Compound; Symmetry; System; Theory; Remark; Result; experiment
orthorhombic GaZn3Ti2; Pmm2, No. 25; using the Zr2Zn3Ga cell parameters; DFT (r2SCAN); -; "near-Fermi-level density of states (DOS, window half-width ≈ 0.2 eV) 0.649 states/eV per atom; isotropically averaged Drude plasma energy 3.110 eV; (ρλ)_avg over directions 16.62 10⁻¹⁶ Ω m²"; -
B2 CoAl; Pm-3m; +1% biaxial strain in the (111) plane; MACE-MPA-0 (machine-learned potential); -; volume 11.8 Å^3/atom; -
wurtzite BAs; P63mc; -0.5% biaxial strain in the (10-10) plane; GFN1-xTB (tight binding); -; "strain energy 0.827 meV per atom; avg. in-plane stress (+ = tension) -2.044 GPa"; -
MgBiS2Br; C2/m; -; r2SCAN+D3(BJ)-ATM; -; conduction-band effective mass 0.44 m₀; -
monoclinic Ta2Mo2C3; C2/m, No. 12; -; DFT (PBEsol); -; near-Fermi-level density of states (DOS, window half-width ≈ 0.2 eV) 0.408 states/eV per atom; -
cubic AuRuHf2; Fm-3m, No. 225; using the Hf2RuCu cell parameters; SevenNet-l3i5 (machine-learned potential); without LO-TO splitting; highest Γ-point phonon frequency 116 cm⁻¹; -
monoclinic Ti3Se2S4; C2/m, No. 12; at a pressure of 4 GPa; r2SCAN+D3(BJ); without LO-TO splitting; highest Γ-point phonon frequency 389 cm⁻¹; -
rhombohedral MgLiTeI; R3m, No. 160; -; DFT-LDA; -; "C13 19.41 GPa; C33 36.49 GPa; C44 6.27 GPa; Poisson's ratio ν_H in the Hill approximation 0.371; longitudinal wave speed c_L in a polycrystal 3.186 km/s; polycrystalline transverse sound velocity 1.444 km/s"; -
trigonal Si11C; P3m1, No. 156; -; MACE-MPA-0 (machine-learned potential); -; softest optical mode frequency at q = 0 (negative if unstable) 68.21 cm⁻¹; -
tetragonal SnWHf; I4/mmm, No. 139; -; r2SCAN+SOC; -; near-Fermi-level density of states (DOS, window half-width ≈ 0.2 eV) 0.339 states/eV per atom; -
orthorhombic MgK2H3F; Immm, No. 71; at a pressure of 1.5 GPa; DFT (r2SCAN); -; "softest optical mode frequency at q = 0 (negative if unstable) 119.4 cm⁻¹; average high-frequency dielectric constant 2.647; directionally averaged long-wavelength refractive index 1.627"; -
tetragonal PdPtAl2; P4/mmm, No. 123; -; HSE12s; without LO-TO splitting; highest Γ-point phonon frequency 336 cm⁻¹; -
tetragonal Sn2NbZrSb2; P4mm, No. 99; -; MS-PBEl; -; near-Fermi-level density of states (DOS, window half-width ≈ 0.2 eV) 0.312 states/eV per atom; -
tetragonal Ga2NaRbSi2; P4mm, No. 99; -; PET-OMat-S (machine-learned potential); -; "C44 6.16 GPa; Poisson's ratio ν_H in the Hill approximation 0.247; longitudinal wave speed c_L in a polycrystal 2.857 km/s; polycrystalline transverse sound velocity 1.657 km/s; θ_D^el 184.7 K"; -
rhombohedral AlN; R3m, No. 160; -0.8% uniaxial strain parallel to [0001]; PET-OMat-S (machine-learned potential); -; "strain energy 0.874 meV per atom; uniaxial normal stress (compression negative) -3.157 GPa"; -
rhombohedral InKO2; R3m, No. 160; -; DFT (r2SCAN); -; formation enthalpy -1.81 eV atom⁻¹; -
rhombohedral In6NP4As; R3, No. 146; biaxially strained by +2% in the (0001) plane; SevenNet-l3i5+D3(BJ) (machine-learned potential); -; softest optical mode frequency at q = 0 (negative if unstable) 60.20 cm⁻¹; -
orthorhombic ZnHgO2; C222, No. 21; -; hybrid DFT (HSE06); -; calculated minimum direct band gap 0.286 eV; -
tetragonal MoTa2V; P4/mmm, No. 123; -; WC; -; calculated E_gap 0.00 eV; -
A15 W; -; -0.5% uniaxial strain parallel to [110]; DFT (PBEsol); -; volume 15.9 Å^3/atom; unstrained W (Pm-3n): volume = 16.42 Å³/atom (diffraction)
orthorhombic Pb5S3Se2; Immm, No. 71; -; DFT (PBEsol); -; softest optical mode frequency at q = 0 (negative if unstable) 32.26 cm⁻¹; -
orthorhombic Ge2Sn5C; Pmm2, No. 25; -; GFN1-xTB (tight binding); doubtful: it relaxed to a cell whose proportions differ from the given one's by over 8%; volume 24.7 Å^3/atom; -
AgNi2AlO4; I-42m; -1.2% biaxial strain in the (110) plane; hybrid DFT (HSE06); -; total magnetic moment per atom 0.50 μB per atom; -
tetragonal Al3Ni2Rh; P4/mmm, No. 123; -; r2SCAN-L; -; volume 12.3 Å^3/atom; -
rhombohedral La2NCl; R-3m, No. 166; using the La2CCl cell parameters; LAK; -; "near-Fermi-level density of states (DOS, window half-width ≈ 0.2 eV) 0.279 states/eV per atom; mean magnitude of the group velocity on the Fermi surface 3.502 10⁵ m/s"; -
rhombohedral In7N3Sb4; R3, No. 146; -; DFT (PBEsol); -; "C33 116.3 GPa; C44 20.12 GPa; Poisson's ratio ν_H in the Hill approximation 0.337; longitudinal wave speed c_L in a polycrystal 3.901 km/s; polycrystalline transverse sound velocity 1.935 km/s; θ_D^el 223.4 K"; -
tetragonal Ti2ZrN3; P4/nmm, No. 129; -; rev-vdW-DF2; doubtful: it includes the strain energy of another functional's geometry; formation enthalpy -1.89 eV atom⁻¹; -
orthorhombic Al3GaP3As; Pmm2, No. 25; -; hybrid DFT (HSE06); -; calculated minimum direct band gap 2.206 eV; -
AuInS2; R-3m; -; LAK; doubtful; hole eff. mass (directional harmonic avg.) 0.647 m₀; -
tetragonal MgSeO4; I-4, No. 82; biaxially strained by +1.5% in the (001) plane; PBE0+SOC; -; calculated minimum direct band gap 7.055 eV; -
trigonal Sn3S2Se2Te2; P3m1, No. 156; -; DFT (r2SCAN); doubtful: it includes the strain energy of another functional's geometry; formation enthalpy -0.29 eV atom⁻¹; -
rhombohedral FeRu3La2; R-3m, No. 166; -; DFT (r2SCAN); -; "near-Fermi-level density of states (DOS, window half-width ≈ 0.2 eV) 0.936 states/eV per atom; near-E_F spin polarization -20.99 %; highest spin magnetic moment among all atomic sites 2.908 μ_B"; -